According to PET-OMAD-S (machine-learned potential), LiBeP (P4/nmm) has a cell volume per atom of 12.8 A^3/atom. Experimentally, it has a volume of 13.15 Å³/atom (diffraction).